DFT results

formula & symmetry & expt. & method & V/N [A^3/atom] \\
\hline
hcp cobalt & - & volume 11.08 Å³/atom (diffraction) & rev-vdW-DF2 & 10.7 \\
cubic tetranickel nitride & - & - & rev-vdW-DF2 & 10.2 \\
tetragonal Ti3P & P42/n & - & rev-vdW-DF2 & 15.2 \\
marcasite ruthenium diphosphide & - & volume 14.42 Å³/atom (diffraction) & rev-vdW-DF2 & 14.7 \\
L12 scandium trialuminide & - & - & rev-vdW-DF2 & 17.2 \\
Pd5Al3 & Pbam & - & rev-vdW-DF2 & 14.5 \\
beta-ditantalum nitride & - & - & rev-vdW-DF2 & 13.3 \\
α-tungsten monoboride & I41/amd & volume 10.27 Å³/atom (diffraction) & rev-vdW-DF2 & 10.4 \\
gamma-titanium monohydride & P42/mmc & - & rev-vdW-DF2 & 9.9 \\
orthorhombic Ta3Br7 & Cmce & volume 26.80 Å³/atom (diffraction) & rev-vdW-DF2 & 27.6 \\
monoclinic Nb6C5 & C2/m & volume 12.00 Å³/atom (diffraction) & rev-vdW-DF2 & 12.2 \\
triclinic CuP10 & P-1 & - & rev-vdW-DF2 & 20.3 \\